Calculated properties

| Compound | Space group | System | Functional | Remark | Result | observed |
|---|---|---|---|---|---|---|
| TmIrGe₂ | Immm | - | r2SCAN meta-GGA | - | atomic volume 18.5 Å3/atom | - |
| Mn₆PdAu₂ | I4/mmm | - | r2SCAN meta-GGA | - | ΔEf -0.28 eV/atom | - |
| AgRhF₆ | P-1 | element: Rh | PBEsol+U+V | - | average U value from linear response theory 5.74 eV; mean linear-response V (metal–ligand) 1.35 eV; d-projected weight at the valence-band maximum (VBM) within PBEsol+U+V 31 % | - |
| Zn3GaAlSe6 | R3 | - | r²SCANh | - | atomic volume 23.9 Å3/atom | - |
| CoCl₂ | Pa-3 | - | HSE06 hybrid DFT | - | calculated smallest direct gap 3.73 eV | CoCl2 (R-3m): optical gap = 3.35 eV (single crystal, charge-transfer absorption edge) |
| MgFeF₆ | I4/mmm | - | r²SCAN+U | - | site magnetic moment (max.) 3.31 μB; magnetisation μ0M 0.42 T; magnetic energy difference ΔE = E_other − EFM (lowest-energy other order) 3.7 meV per magnetic atom | - |
| InOCl | Pmmn | - | r²SCAN+rVV10 | - | volumetric mass density 4.75 g cm⁻³; energy relative to the most stable decomposition products -5 meV atom⁻¹; crystal binding energy relative to isolated atoms 3.98 eV/atom | density = 4.64 g/cm³ |
| D022 NbGa₃ | - | - | the RPA on formation and cohesion (on PBEsol's orbitals) | - | energy of formation from the elements within the RPA -0.38 eV/atom | - |
| LiCoPdF₆ | R3 | - | r2SCAN meta-GGA | - | site magnetic moment (max.) 2.98 μB; magnetisation μ0M 0.21 T; magnetic energy difference ΔE = E_other − EFM (lowest-energy other order) -12 meV per magnetic atom | - |
| Ca₂BiO₂(AsO₄) | Cmc2₁ | - | DFT (PBE) | - | calculated smallest direct gap 3.35 eV | - |
| Eu₂Cu₂SiAs | Pc | - | r2SCAN meta-GGA | - | site magnetic moment (max.) 6.72 μB; magnetisation μ0M 1.27 T; abs((N_↑ − N_↓)/(N_↑ + N_↓)) at EF 58 %; magnetic energy difference ΔE = E_other − EFM (lowest-energy other order) 2 meV per magnetic atom | - |
| CH₉P₂O₂N | P1 | - | r²SCAN+rVV10 | - | volumetric mass density 1.38 g cm⁻³; energy relative to the most stable decomposition products 167 meV atom⁻¹; crystal binding energy relative to isolated atoms 3.59 eV/atom | - |
| Li2Co3O6 | C2/m | - | r2SCAN meta-GGA | the magnetic order is undecided | site magnetic moment (max.) 0.25 μB; magnetisation μ0M 0.00 T; abs((N_↑ − N_↓)/(N_↑ + N_↓)) at EF 0.0 %; magnetic energy difference ΔE = E_other − EFM (lowest-energy other order) -1 meV per magnetic atom | - |
| tetragonal CsPb₂Br₅ | I4/mcm | - | r²SCANh | - | ΔEf -1.37 eV/atom | - |
| Al2(SeO3)3·6H2O | P-62c | - | r²SCAN+rVV10 | - | volumetric mass density 2.60 g cm⁻³; energy relative to the most stable decomposition products 2 meV atom⁻¹; crystal binding energy relative to isolated atoms 4.08 eV/atom | - |
| CsCd₃ScS₅ | R3m | - | r2SCAN meta-GGA | - | energy relative to the most stable decomposition products 40 meV atom⁻¹ | - |
| HfMn₂B₄ | Immm | - | r2SCAN meta-GGA | - | ΔEf -0.63 eV/atom | - |
| SrBiO₂Cl | Cmmm | - | r²SCAN+rVV10 | - | magnetic moment 0.00 μB per atom | - |
| MgAlO(OH)₃ | Pm | - | r²SCAN+rVV10 | - | atomic volume 7.2 Å3/atom | - |
| Sc₅Ta₃N₆ | R-3m | - | r2SCAN meta-GGA | - | ΔEf -1.77 eV/atom | - |
| ZrReNi₂B₂ | Cmmm | - | r2SCAN meta-GGA | - | elastic shear modulus 135 GPa; Young's modulus E 343 GPa | - |
| CsCuBr₂ | Cmcm | - | HSE06 under pressure (with r²SCAN's cells and pressures) | - | HSE06 hydrostatic gap deformation potential ∂Eg/∂ln V -2.45 eV; HSE06 volume deformation potential of the minimum direct band gap -2.45 eV | - |
| UIr₂Si₂ | I4/mmm | - | r2SCAN meta-GGA | - | elastic shear modulus 119.3 GPa; Young's modulus E 295 GPa | - |
| Cu₂Be₃Se₄ | C2 | - | r2SCAN meta-GGA | - | atomic volume 17.3 Å3/atom | - |
| Cu₂Hf₃F₁₅ | P2/m | - | r2SCAN meta-GGA | - | atomic volume 17.7 Å3/atom | - |
| CsCu₂Cl₃ | Cmcm | - | r2SCAN meta-GGA | - | calculated bandgap 2.08 eV | CsCu2Cl3 (Cmcm): optical gap = 4.33 eV (film, 90 K, optical absorption) |
| CsRa₂Cl₅ | I4/mcm | - | r²SCAN+rVV10 | - | calculated bandgap 5.69 eV | - |
| CdInAlTe₄ | I-4 | - | HSE06 hybrid DFT | - | ΔEf -0.55 eV/atom | - |
| LiTbTe₂ | P3m1 | - | DFT (PBE) | - | ΔEf -1.29 eV/atom | - |
| NaAlS₂ | R-3m | - | DD-RSH-CAM | - | calculated bandgap 4.25 eV | - |
| elpasolite Cs2NaLuBr6 | Fm-3m | - | HSE06 hybrid DFT | - | atomic volume 36.8 Å3/atom | - |
| ordered Ta₀.₅Nb₀.₅NiSi | Pmn2₁ | - | DFT (PBE) | - | atomic volume 13.6 Å3/atom | - |